We ran DFT (r2SCAN) on rorisite (CaFCl) [P4/nmm, No. 129] and found that its m.p. is 929.7 K. When it is measured, the melting point is 755 °C (incongruent).
We ran DFT (r2SCAN) on CoB [Pnma, No. 62] and found that its m.p. is 1878 K. When it is measured, the melting point is 1460 °C (orthorhombic).
We ran DFT (r2SCAN) on rocksalt CaS (at 2 GPa) and found that its m.p. is 2979 K. In experiments on CaS (Fm-3m) at ambient pressure, the melting point is 2450 °C, or 2723 K (approximate value).
When rock-salt NaBr [Fm-3m] is calculated with DFT (r2SCAN), the m.p. is 982.6 K. Experiment gives it a melting point of 1020 K (CRC Handbook value).
When NaCl-type KI (at 4 GPa) is calculated with DFT (r2SCAN), the m.p. is 1317 K. Measurements on KI (Fm-3m) at ambient pressure find a melting point of 685 °C.
We ran DFT (r2SCAN) on TlBiS₂ [R-3m, No. 166] (at 1 GPa) and found that its m.p. is 1118 K. In experiments on TlBiS2 (R-3m) at ambient pressure, the melting point is 1013 K.
We ran DFT (r2SCAN) on rock-salt BaSe [Fm-3m] and found that its m.p. is 2263 K. In the lab, it shows a melting point of 1830 °C.
When LiI [Fm-3m, No. 225] (at 3 GPa) is calculated with DFT (r2SCAN), the m.p. is 1266 K. When LiI (cubic, Fm-3m) at ambient pressure is measured, the melting point is 469 °C.
We ran DFT (r2SCAN) on InI [Cmcm] and found that its m.p. is 465.6 K. When it is measured, the melting point is 637.5 K (CRC Handbook value).
We ran DFT (r2SCAN) on rock-salt CsCl [Fm-3m] and found that its m.p. is 785.2 K. As measured, it has a melting point of 918 K (NaCl type).
When galena (PbS) [Fm-3m, No. 225] (at 4 GPa) is calculated with DFT (PBEsol), the m.p. is 1595 K. In experiments on PbS (NaCl type, Fm-3m) at ambient pressure, the melting point is 1114 °C.
We ran DFT (PBEsol) on B2 AuMg [Pm-3m, No. 221] and found that its m.p. is 1352 K and its Voigt-Reuss-Hill Poisson ratio ν_VRH is 0.344. Experiment gives it a melting point of 1423 K.